formula  space group  case  theory  calculated bandgap energy [eV]  experimental value
Al6Cu7(10-11) surface  R-3m  4.1 Å thin film  HSE06  0.00  -
Ag3Na9Sb4O16  P2  -  GW (G0W0 from r2SCAN)  2.47  -
Ag8As(1 0 0) surface  I4/mmm  17.3 Å thin film  HSE06  0.00  -
SnSe(1 1 0) surface  I4/mmm  6.0 Å thin film  HSE06  0.70  bulk SnSe (orthorhombic GeS type, Pnma): band gap 0.9 eV
Pb4SSe2Te  P4/mmm  -  PBEsol  0.00  -
GaNaAs(0 0 1) surface  C2/m  14.2 Å thin film  rVV10  0.29  -
PbPt10GeP2  I4/mmm  -  HSE06  0.00  -
CdAs2  I4122  -  PBEsol+D3  0.19  band gap 1.0 eV (tetragonal)
Pd2TiSc  P4/mmm  -  HSE06  0.00  -
Zr4SiC2P(11-20) surface  P-6m2  6.7 Å thin film  HSE06  0.00  -
RhLaNP(1 0 0) surface  P4/nmm  3.9 Å thin film  HSE06  0.38  -
IrF3(11-20) surface  R-3c  9.9 Å thin film  HSE06  2.15  -